C15 W₂Hf by optB88-vdW -> average volume per atom 18.3 Å³ per atom; vs lab value: volume 18.16 Å³/atom (diffraction)
D019 Fe3Ga (space group P63/mmc) by GGA-PBEsol -> average volume per atom 11.6 Å³ per atom; vs lab value: Fe3Ga (Pm-3m): volume 12.67 Å³/atom (diffraction)
TaSi₇C₈ (space group P3m1) by GGA-PBEsol -> average volume per atom 10.8 Å³ per atom
PbAg₂BaSSe₃ (space group Cm) by MACE-MPA-0 (machine-learned potential) -> average volume per atom 28.4 Å³ per atom
Al₃Ga₄N₃As₄ (space group Imm2) by r²SCAN -> average volume per atom 17.0 Å³ per atom
roquesite (copper indium disulfide) by r²SCAN -> average volume per atom 21.2 Å³ per atom; vs lab value: volume 21.04 Å³/atom (diffraction)
Mg₄Eu₃Sr (space group P4/mmm) by HSE -> average volume per atom 35.7 Å³ per atom
GaCuMg₂Se₄ (space group I4̄), at 6 GPa by GGA-PBEsol -> average volume per atom 21.9 Å³ per atom
AgTiBr₆ (space group P1̄) by r²SCAN -> average volume per atom 31.4 Å³ per atom
IrLa₂Ba (space group R3̄m), +0.5% biaxial strain in the (0001) plane by vdW-DF-cx -> average volume per atom 37.0 Å³ per atom
Pb₂Au₂LaCa (space group P3̄m1) by vdW-DF3-opt1 -> average volume per atom 25.4 Å³ per atom
Ir₃Re (space group P6₃/mmc) by MACE-MPA-0 (machine-learned potential) -> average volume per atom 14.4 Å³ per atom